Calculated properties

We ran GGA-PBEsol on CrCaH6 [R-3] and found that its volume is 7.7 Å³/atom.
When MoKRbCl4Br2 [C2] (uniaxial strain ε = -2.4% along [001]) is calculated with GGA-PBEsol, the volume is 27.7 Å³/atom.
When Al6NiPtTi4 [Imm2] is calculated with r²SCAN, the volume is 15.0 Å³/atom.
When Al3ScB2N6 [P3m1] (at 10 gigapascals) is calculated with GGA-PBEsol, the volume is 9.2 Å³/atom.
We ran GGA-PBEsol on Mg2Cu [Fm-3m] and found that its volume is 20.0 Å³/atom. Experiment gives Mg2Cu (Fddd) a volume of 18.22 Å³/atom (diffraction).
We ran HSE06+D3 on Bi2Sb2STe5 [P2/m] (+0.5% biaxial strain in the (001) plane) and found that its volume is 32.0 Å³/atom.
We ran r²SCAN on Pd8Pt4TaZr3 [I4/mmm] and found that its volume is 15.9 Å³/atom.
When MnPd3Au4 [Immm] is calculated with MACE-MPA-0 (machine-learned potential), the volume is 16.7 Å³/atom.
We ran SevenNet-0 (machine-learned potential) on Nb3MoRu2 [P4/mmm] and found that its volume is 16.5 Å³/atom.
We ran GGA-PBEsol on PdCaP [Pmc2_1] and found that its volume is 19.3 Å³/atom.
We ran r²SCAN on GaBSb2 [R3m] and found that its volume is 23.3 Å³/atom.
When Ti2Co3Nb [P4/mmm] is calculated with MACE-MPA-0 (machine-learned potential), the volume is 13.6 Å³/atom.